- CuPt-ordered In0.5Al0.5P: PBEsol (remark: without LO-TO splitting) highest zone-center phonon frequency 418 cm⁻¹
- ZrSiO4 [F-43m]: PBE (remark: without LO-TO splitting) highest zone-center phonon frequency 1025 cm⁻¹ [measured: ZrSiO4 (zircon, tetragonal, I41/amd): highest zone-centre phonon = 1008 cm⁻¹ (Raman spectroscopy)]
- RuCo3Si8 [C2/m]: GFN1-xTB (tight binding) (remark: without LO-TO splitting) highest zone-center phonon frequency 415 cm⁻¹
- ordered Cd2Ge0.5Si0.5O4 [P3m1, trigonal]: SevenNet-l3i5 (machine-learned potential) (remark: without LO-TO splitting) highest zone-center phonon frequency 864 cm⁻¹